First-principles data

Task: estimate the GGA-PBE result for substitutional nitrogen on the oxygen site (N$_\text{O}$) (next to 1 W) in tetragonal tungsten trioxide (P4/nmm) (1 in 24).
Answer: lattice constant a 5.377 Å, lattice constant c 3.980 Å, mean distance from the doped site to its nearest neighbour 1.798 Å and change in volume per atom 0.310 %

Q: What does RPBE give for Ti$_2$AlGaO$_6$ (R3)?
A: The magnetic moment is 0.20 μB/atom.

Task: estimate the HSE06@PBE result for substitutional nitrogen on the oxygen site (N$_\text{O}$) in rutile germanium dioxide (1 in 16).
Answer: calculated gap between filled and empty levels 2.732 eV, net spin moment of the cell 1 μB and largest spin moment on one atom 0.300 μB

Q: What does GGA-PBEsol give for ZrTa$_2$C$_3$ (P2$_1$/m)?
A: The formation energy is -0.80 eV/atom.

Q: What does HSE give for a (110) slab of niobium nitride (I4$_1$md) (7.1 Å film)?
A: The calculated smallest direct gap is 0.544 eV.

Q: What does WC give for substitutional carbon on the boron site (C$_\text{B}$) in FeCoB (Ima2) (25% C)?
A: The density of states within about 0.4 eV of the Fermi level is 0.862 states/eV per atom, the spin polarisation near the Fermi level is -32.56 %, the net spin moment of the cell is 11.01 μB and the largest spin moment on one atom is 1.868 μB.

Task: estimate the MACE-MPA-0 (machine-learned potential) result for FeCo2 (Cmcm).
Answer: volume 11.4 Å³/atom

Q: What does SevenNet-0 (machine-learned potential) give for a neutral yttrium antisite on the scandium site (Y$_\text{Sc}$) (site 3 of 3) in YSc$_3$O$_6$ (R3) (40-atom cell, from the pure elements)?
A: The formation energy is 0.48 eV.

Q: What does SCAN give for a (100) film of In3PAsSb (about 9 Å thick ({100} on the underlying tetragonal axes), with Bi for the outermost As)?
A: The calculated band gap is 0.34 eV.

Task: estimate the GGA-PBEsol result for B1 calcium telluride.
Answer: volume 31.3 Å³/atom
In experiments on CaTe (Fm-3m), the volume is 31.93 Å³/atom (diffraction).

Task: estimate the GGA-PBE result for NiFe (R$\bar{3}$m).
Answer: magnetic moment 1.61 μB/atom
Measurements on Fe0.5Ni0.5 (alloy, Fm-3m) find a saturation moment per atom of 1.56 μB (single crystal, 300 K, disordered, volume magnetization).

Task: estimate the GGA-PBE result for 3R-WS2 (R3m).
Answer: calculated smallest direct gap 1.856 eV
Measurements on it find a smallest direct gap of 2.06 eV (3R, 77 K, A exciton transition energy, exciton binding not added).